Calculations on GaNa₃P₂O₈ in C2/m with hybrid DFT (HSE06) yield a calculated direct band gap of 6.428 eV.

Calculations on Al₃Ir₃TiHf₂Mg₃ in Imm2 with DFT (LDA) yield a calculated direct band gap of 1.238 eV.

Calculations on α-Si3N4 in P31c with hybrid DFT (HSE06) yield a calculated direct band gap of 6.203 eV. Measurements on Si3N4 (P31c) find an optical gap of 5.6 eV (powder, diffuse reflectance edge).

Calculations on ZnSrC₂O₆ in R3̄ with BEEF-vdW yield a calculated direct band gap of 4.581 eV.

Calculations on BeHg2MgTe4 in I-4 with DFT (r2SCAN) yield a calculated direct band gap of 1.219 eV.

With TM, we obtain for K₄HClBr₂ in P2/m (+1.5% equibiaxial strain in (001)) a calculated direct band gap of 3.873 eV.

With hybrid DFT (HSE06), we obtain for Tl2HSeBr in P21/m a calculated direct band gap of 2.313 eV.

With hybrid DFT (HSE06), we obtain for CaMg2P2O8 in P-3 a calculated direct band gap of 6.804 eV.

With GW (G0W0@PBE), we obtain for zinc-blende CuI (at 2 gigapascals) a calculated direct band gap of 2.280 eV. In experiments on CuI (F-43m) at ambient pressure, the band gap is 2.9 eV (298 K, direct).

Calculations on 3R-MoSe₂ with LDA (VWN) yield a calculated direct band gap of 1.460 eV. When MoSe2 (P63/mmc) is measured, the smallest direct gap is 1.55 eV (single crystal, 300 K, A exciton transition energy, exciton binding not added, piezoreflectance).

With TPSSh, we obtain for MgZn5Te6 in P3m1 a calculated direct band gap of 2.105 eV.

With hybrid DFT (HSE06), we obtain for ordered LiIn₀.₅Ga₀.₅Te₂ in I4̄ (at 8 gigapascals) a calculated direct band gap of 2.800 eV.

With HISS+SOC, we obtain for ordered CdSn₀.₅Si₀.₅P₂ in I4̄ (-1.2% equibiaxial strain in (110)) a calculated direct band gap of 2.364 eV.

Calculations on ordered In₀.₅Ga₀.₅S₀.₂₅Te₀.₇₅ in P3m1 (-3% equibiaxial strain in (0001)) with r2SCAN+D4 yield a calculated direct band gap of 1.108 eV.

With GW (G0W0@PBE), we obtain for Ba2H3Br in P-3m1 a calculated direct band gap of 3.831 eV.

Calculations on InSc₂N₃ in Immm (+1.6% equibiaxial strain in (010), other strain components zero) with hybrid DFT (HSE06) yield a calculated direct band gap of 2.821 eV.

With DFT (LDA), we obtain for In₂TlCsI₄ in P2/m (under uniaxial strain of -1% in the [010] direction) a calculated direct band gap of 1.968 eV.

With evGW@r2SCAN, we obtain for NaScIn2Cl6 in R3 a calculated direct band gap of 6.512 eV.

With mTASK, we obtain for CaPN in P2₁/m (remark: doubtful: the gap is so narrow that the bands may be crossed or inverted) a calculated direct band gap of 0.063 eV.

With hybrid DFT (HSE06), we obtain for Al₃BP₄ in P4̄m2 (keeping the Ga₃BP₄ lattice) a calculated direct band gap of 1.688 eV.

Calculations on RbLiMgSe2 in I-4m2 with QSGW yield a calculated direct band gap of 4.921 eV.

With hybrid DFT (HSE06), we obtain for rock-salt NaF in Fm-3m (+3% biaxial strain in the (111) plane) a calculated direct band gap of 8.328 eV. As measured, unstrained NaF (Fm-3m) has a band gap of 11.5 eV (approximate).

Calculations on VPbAsO₆ in P312 with DD-RSH-CAM yield a calculated direct band gap of 2.155 eV.

With hybrid DFT (HSE06), we obtain for ZnRa₂TeO₆ in Fm3̄m a calculated direct band gap of 2.381 eV, a Hill shear modulus of 38.15 GPa, an isotropic Young's modulus in the Voigt–Reuss–Hill (VRH) scheme of 103.7 GPa, an elastic constant C11 of 133.2 GPa, an elastic constant C12 of 116.6 GPa and an elastic constant C44 of 91.15 GPa.

Calculations on Pb3SnTe4 in C2/m with HISS yield a calculated direct band gap of 0.957 eV.

Calculations on Ta₂YLaO₈ in P2 (+2.4% equibiaxial strain in (001), other strain components zero) with r2SCAN+D3(BJ) yield a calculated direct band gap of 4.682 eV.

Calculations on Sc₂S₂Te in Immm (+4.5% equibiaxial strain in (100)) with GW (G0W0@HSE06) yield a calculated direct band gap of 2.712 eV.

With DFT (r2SCAN), we obtain for ordered AlP₀.₈Sb₀.₂ in R3m a calculated direct band gap of 1.162 eV.

Calculations on TiSi₂C₃ in Imm2 with SCAN+rVV10 yield a calculated direct band gap of 1.224 eV.

With HSE06+D3(BJ), we obtain for GaS in R3̄m (under uniaxial strain of -1.5% in the [0001] direction) a calculated direct band gap of 2.506 eV. When GaS (3-layer polytype, R-3m) is measured, the band gap is 2.55 eV (film, room-temperature photoluminescence).

With r2SCANh, we obtain for PbNa₂Se₂ in P3̄m1 a calculated direct band gap of 2.446 eV.

With r2SCAN+rVV10, we obtain for PtHf₂S₄Se₂ in P3m1 a calculated direct band gap of 1.459 eV.